Simulation summary

r2SCAN predicts that rhombohedral CsKCo2O5 (R-3m, rhombohedral) has a density of 4.00 g/cm³ and a cohesive energy of 4.13 eV/atom.

HSEsol predicts that SrZnF4 (I41/a) has a formation energy of -3.30 eV per atom.

r²SCAN+rVV10 gives tetragonal Yb4Sb2O (I4/mmm, tetragonal) a density of 9.34 g/cm³, an energy above competing phases of -41 meV/atom, a cohesive energy of 4.32 eV/atom and a states at Fermi level of 0.13 per eV per atom.

r²SCAN+rVV10 gives half-Heusler YPdSb a density of 7.50 g/cm³, an energy above competing phases of -107 meV/atom and a cohesive energy of 5.10 eV/atom.

HSE06 predicts that AcPaO4 (I41/amd) has a calculated least direct gap of 4.27 eV.

PBE predicts that cubic MnS (P-43m, cubic) has a density of 3.30 g/cm³, an energy above competing phases of 20 meV/atom and a cohesive energy of 4.11 eV/atom. Measurements on MnS (Fm-3m) find a density of 4.02 g/cm³ and a cohesive energy of 773.7 kJ/mol (298 K).

PBE gives rhombohedral Lu2Fe15Al2 (R-3m, rhombohedral) a density of 8.30 g/cm³, an energy above competing phases of 29 meV/atom, a cohesive energy of 4.78 eV/atom and a states at Fermi level of 0.93 per eV per atom.

r²SCAN+U predicts that rhombohedral NiMn2MoO6 (R3, rhombohedral) has a density of 5.44 g/cm³ and an energy above competing phases of 60 meV/atom.

r²SCANh gives monoclinic Ba2Cd(BO3)2 (C2/m, monoclinic) a volume of 13.6 Å³ per atom.

r2SCAN gives monoclinic Li6ZrWO8 (P2, monoclinic) a density of 4.87 g/cm³, an energy above competing phases of 30 meV/atom and a cohesive energy of 5.44 eV/atom.

r²SCAN+U predicts that orthorhombic RuVO5 (Cmc2_1, orthorhombic) has a largest atomic moment of 1.04 μB, a magnetisation of 0.00 T and a lead of parallel spins over the best other order of -166 meV per magnetic atom.

HSE06 gives LaYSeS2 (Cmc21) a calculated least direct gap of 1.92 eV.

r²SCAN0 predicts that cubic CsCaAlF6 (F-43m, cubic) has a calculated least direct gap of 10.77 eV, a density of 3.69 g/cm³ and an energy above competing phases of 83 meV/atom.

PBE gives CsNa (F-43m) a formation energy of 0.23 eV per atom.

r²SCAN+rVV10 gives orthorhombic Na2PdTe2 (Immm, orthorhombic) a volume of 26.8 Å³ per atom.

r2SCAN predicts that triclinic CoCrGe2O6(OH)2 (P1, triclinic) has a calculated band gap of 1.71 eV.

r²SCAN+U gives monoclinic Co2F7 (Cm, monoclinic) a calculated band gap of 1.21 eV.

r2SCAN predicts that monoclinic Pm4Bi2O9 (C2/m, monoclinic) (remark: 4f moments left out) has a net magnetic moment of 0.00 μB per atom.

r²SCAN+U gives orthorhombic PbFe2F6 (Fddd, orthorhombic) a formation energy of -2.50 eV per atom.

r²SCAN+U+rVV10 gives monoclinic CoTiCl5 (C2/m, monoclinic) a volume of 22.7 Å³ per atom.

r²SCAN+rVV10 predicts that stannite-type Cu2ZnSnSe4 has a density of 5.72 g/cm³, an energy above competing phases of 11 meV/atom and a cohesive energy of 3.48 eV/atom. Measurements on it find a density of 5.67 g/cm³ (stannite, 298 K).

r²SCAN+rVV10 gives rhombohedral NaYZn2Se4 (R-3m, rhombohedral) a calculated least direct gap of 1.83 eV.

PBE predicts that tetragonal Ba2BiO (I4/mcm, tetragonal) has a net magnetic moment of 0.00 μB per atom.

HSE06 predicts that tetragonal Rb2PdF5 (P4/mmm, tetragonal) has a largest atomic moment of 0.57 μB and a magnetisation of 0.00 T.

r²SCAN+rVV10 predicts that Cu2GaAlTe4 (I-42m) has a formation energy of -0.35 eV per atom.

r2SCAN gives tetragonal V2Se (P4/nmm, tetragonal) a volume of 16.4 Å³ per atom.

PBE+U gives monoclinic KCr2F6 (Cm, monoclinic) a net magnetic moment of 0.78 μB per atom.

r²SCAN+rVV10 gives MgAl2SnAs4 (I-4) a calculated band gap of 1.16 eV.

PBE gives rhombohedral RbNbF6 (R-3m, rhombohedral) a net magnetic moment of 0.00 μB per atom.

r2SCAN gives NaNO2 (P-421m) a volume of 15.1 Å³ per atom. In the lab, NaNO2 (Imm2) shows a volume of 13.92 Å³/atom (diffraction).

r2SCAN predicts that filled skutterudite BaPt4Ge12 has a volume of 19.5 Å³ per atom.

r2SCAN predicts that monoclinic Li2Mn4Au3 (C2, monoclinic) has a largest atomic moment of 4.01 μB, a magnetisation of 0.00 T, a size of the spin polarisation at Fermi level of 0.0 % and a lead of parallel spins over the best other order of -309 meV per magnetic atom.